Simulation summary

PET-OMAD-S (machine-learned potential) gives monoclinic Al2Ga2In4Sb3As5 [#8] a bulk modulus of 52 GPa.

GGA-PBEsol gives the (110) surface of SnSiO4 [C2221] (15.3 Å film) a surface energy of 0.5 J/m2.

GGA-PBE predicts that a neutral missing germanium atom (v_Ge) in monoclinic GeSi2N4 [#11] (28-atom simulation cell) (remark: doubtful) has a largest spin moment on one atom of 0.615 μB.

LDA predicts that a two-dimensional crystal of trigonal TiSTe [#156] (2-layer slab) (remark: doubtful) has a work function of 4.9 eV.

vdW-DF-cx predicts that the (100) surface of Ga2AlAs2Sb [I-4m2] (4.2 Å film) has an electron affinity of 3.7 eV.

GGA-PBEsol predicts that a neutral missing oxygen atom (v_O) (4-fold site) in tetragonal TiZrHf2O8 [#121] (pure-element reservoirs, 24-atom supercell) has a defect formation energy of 5.7 eV.

SevenNet-0 (machine-learned potential) predicts that the (001) surface of Hf3C2N [Immm] (4.8 Å film) has a surface energy of 3.5 J/m2.

r²SCAN gives C substituting for N in alpha-LiH2N [I-4] (25% C) a net spin moment of the cell of 1 μB.

GGA-PBEsol gives the (100) surface of WMoSi4 [C2/m] (3.9 Å film) a surface energy of 2.6 J/m2.

GGA-PBEsol gives the (110) facet of cubic Co2MnGe [#225] (6.0 Å thick film) a calculated band gap of 0.0 eV. In the lab, bulk Co2MnGe (L21 Heusler, Fm-3m) shows a band gap of 0 eV (metallic, no gap).

r²SCAN gives arsenic replacing germanium (As_Ge) (next to 2 Ge, 1 Ir and 5 Pt) in monoclinic Pt3IrGe2Si2 [#6] (12.5% As substitution) a density of states within about 0.4 eV of the Fermi level of 0.262 states/eV per atom.

RPBE gives the (110) surface of PdNiAu2 [P4/mmm] (4.1 Å film) a calculated band gap of 0.0 eV.

GGA-PBE predicts that the (11-20) facet of rhombohedral AuInSb2 [#160] (6.8 Å thick film) has a surface energy of 0.2 J/m2.

GGA-PBE predicts that Sb substituting for Sn (site 3 of 4) in Sn2GeSi [P3m1] (1 in 16) has a density of states within about 0.4 eV of the Fermi level of 0.158 states/eV per atom.

LDA predicts that a neutral O vacancy (next to 3 Al and 1 Ga) in monoclinic GaAlO3 [C2/m] (30-atom cell, from the pure elements) has a defect formation energy of 6.0 eV.

rev-vdW-DF2 predicts that a two-dimensional crystal of r-BN [#160] (1L) has an energy of formation of -1.3 eV/atom.